Calculations on Ca<sub>2</sub>AlGaO<sub>5</sub> (Cm) with DFT-PBEsol yield a m<sub>e</sub>* of 0.39 m_0.
Calculations on NaAgSe (Cmme) with DD-RSH-CAM yield a theoretical min. direct gap of 3.966 eV.
With DD-r2SCANH, we obtain for InGa3N4 (Amm2) (-1% biaxial strain in the (001) plane) a theoretical min. direct gap of 2.081 eV. Experimentally, In0.25Ga0.75N (alloy, wurtzite, P63mc) has a band gap of 2.71 eV (film, spectroscopic ellipsometry).
With PET-OMat-S (machine-learned potential), we obtain for HfTiPdCu (P4mm) a wavenumber of the lowest-lying optical phonon at the Brillouin zone centre (negative if imaginary) of 114.8 cm⁻¹.
With DFT-r2SCAN, we obtain for ordered Ba<sub>0.5</sub>Sr<sub>1.5</sub>CoPdN (Fmmm) a theoretical VBM–CBM gap of 0.00 eV.
Calculations on kesterite Cu2ZnGeS4 (I-4) (-1.5% biaxial strain in the (110) plane) with rev-vdW-DF2 yield a volume of 18.8 A^3/atom.
With PET-OMat-S (machine-learned potential), we obtain for Zn4Se2STe (Pm) (remark: doubtful: it includes the strain energy of another functional's geometry) a formation enthalpy of -0.49 eV/atom.
With HSE03, we obtain for SrMoF<sub>6</sub> (C2/m) (biaxial ε<sub>∥</sub> = -0.75%, (100) plane) a largest on-site spin moment of 1.262 Bohr magnetons.
With DFT (LDA), we obtain for CuIn<sub>2</sub>AsSe<sub>2</sub> (I-4m2) a formation enthalpy of -0.33 eV/atom.
Calculations on Li<sub>3</sub>AgIn<sub>2</sub>Cl<sub>6</sub> (C2) with DFT-r2SCAN yield an average bond length from Li to its 5 closest atoms of 2.509 Å and an average bond length from Ag to its 5 closest atoms of 2.668 Å.
With DFT-HSE06, we obtain for ordered Cd<sub>0.25</sub>Hg<sub>0.25</sub>Zn<sub>0.5</sub>Te (Cm) a volume of 32.0 A^3/atom.
With rVV10, we obtain for ordered In<sub>0.5</sub>Ga<sub>0.5</sub>S<sub>0.5</sub>Se<sub>0.5</sub> (Cm) a volume of 26.4 A^3/atom.
With HSE06+D3, we obtain for Xe (xenon) (P6<sub>3</sub>/mmc) a theoretical VBM–CBM gap of 7.38 eV. In experiments on Xe (Fm-3m), the band gap is 9.3 eV (exciton series limit in absorption and reflection).
With DFT-HSE06, we obtain for Ba2CuTeO6 (I4/mmm) a formation enthalpy of -1.85 eV/atom.
With DFT-HSE06, we obtain for RbVBr<sub>6</sub> (C2/m) a volume of 37.1 A^3/atom.
With DFT-r2SCAN, we obtain for Nb<sub>2</sub>Cu<sub>3</sub> (Immm) (keeping the Nb<sub>2</sub>Pd<sub>3</sub> lattice) a wavenumber of the lowest-lying optical phonon at the Brillouin zone centre (negative if imaginary) of 47.66 cm⁻¹.
With DFT-PBEsol, we obtain for ordered Mg<sub>0.5</sub>Zn<sub>0.5</sub>Se<sub>0.75</sub>Te<sub>0.25</sub> (Cm) a wavenumber of the lowest-lying optical phonon at the Brillouin zone centre (negative if imaginary) of -29.78 cm⁻¹.
Calculations on HfNbRuZn (I4/mmm) with OFR2 yield a density of states N(E) averaged over approximately E<sub>F</sub> ± 0.4 eV of 0.766 states/eV per atom and a mixing enthalpy with respect to P4/mmm Hf<sub>2</sub>RuZn and P4/mmm Nb<sub>2</sub>RuZn of 49.04 meV/atom.
Calculations on VRh<sub>2</sub> (Cmcm) with DFT-PBEsol yield an elastic Debye temperature θ<sub>D</sub> of 446.4 K.
With DFT-r2SCAN, we obtain for NiZnTe (F-43m) an electron-phonon resistivity at 300 K of 26.3 micro-ohm cm.
With DFT-r2SCAN, we obtain for MnP-type PdGe (Pnma) a formation enthalpy of -0.42 eV/atom.
Calculations on K5AuP2 (R-3m) with DFT-HSE06 yield a unit-cell parameter a of 5.634 Å, a c-axis lattice parameter of 26.61 Å, a crystal density of 3.094 g/cm^3 and an average distance from each atom to its closest neighbor of 3.013 Å.
With PET-MAD-S 1.6 (machine-learned potential), we obtain for herzenbergite (tin monosulfide) ([010] axis strained by -2.25%, remaining dimensions unchanged) a wavenumber of the lowest-lying optical phonon at the Brillouin zone centre (negative if imaginary) of 33.40 cm⁻¹.
With DFT-r2SCAN, we obtain for SrNiRuSiGe (C222<sub>1</sub>) a density of states N(E) averaged over approximately E<sub>F</sub> ± 0.4 eV of 0.393 states/eV per atom, a maximum zone-centre phonon frequency ω<sub>max</sub> of the modelled cell of 416.8 cm⁻¹ and a mixing enthalpy with respect to I-4m2 SrNiRuGe<sub>2</sub> and I-4m2 SrNiRuSi<sub>2</sub> of -4.342 meV/atom.